Simulation summary

cubic rubidium bromide (space group Pm-3m, #221), (001) biaxial strain, ε = -2% by LDA (VWN) → calculated lowest direct band-gap energy E_dir 4.311 eV; vs measured: unstrained RbBr (Fm-3m): optical gap 6.6 eV (lowest absorption peak)
cubic AsNa6O8P (space group P23, #195), pressure: 5 GPa by HSE06@PBE → calculated lowest direct band-gap energy E_dir 5.616 eV
hexagonal AlLuO6Sc2 (space group P-6m2, #187) by DFT-LDA → calculated lowest direct band-gap energy E_dir 3.506 eV
orthorhombic Ba3O9Ti2Zr (space group Pmm2, #25), -1% axial strain in the [001] direction by HSE06 hybrid DFT → calculated lowest direct band-gap energy E_dir 3.986 eV
zinc-blende aluminum monophosphide (space group F-43m, #216), +3.38% shear deformation between [110] and [001] by GW (G0W0 from PBE) → calculated lowest direct band-gap energy E_dir 4.136 eV; vs measured: unstrained AlP (zincblende, F-43m): smallest direct gap 3.62 eV (298 K)
monoclinic ordered Ge0.75Si0.25O2 (space group P2/m, #10), +2.4% biaxial (010) strain at constant perpendicular cell length by HSE06@PBE → calculated lowest direct band-gap energy E_dir 3.473 eV
W2SSe3 (space group P3m1), -3.6% biaxial strain in the (0001) plane by GFN1-xTB (tight binding) (remark: doubtful: it relaxed to a cell whose proportions differ from the given one's by over 8%) → calculated lowest direct band-gap energy E_dir 1.726 eV
tetragonal AgORb (space group I4/mmm, #139) by PW91 → calculated lowest direct band-gap energy E_dir 1.477 eV
monoclinic As6GaIn5 (space group Cm, #8) by HSE06 hybrid DFT → calculated lowest direct band-gap energy E_dir 0.406 eV
rhombohedral InNi2O6Sb (space group R3, #146), (0001) biaxial strain, ε = +3% by HSE03 → calculated lowest direct band-gap energy E_dir 2.343 eV, maximum local spin moment 1.693 Bohr magnetons; vs measured: unstrained InNi2O6Sb (trigonal corundum-related Ni3TeO6 type, R3): ordered moment 1.89 μB (for Ni, 1.7 K, neutron powder diffraction)
MoSSe (space group P3m1) by HSE06@PBE → calculated lowest direct band-gap energy E_dir 1.350 eV
tetragonal Ba2HfO6Pb (space group P4/mmm, #123), +1.5% biaxial (001) strain at constant perpendicular cell length by DFT (PBEsol) → calculated lowest direct band-gap energy E_dir 0.673 eV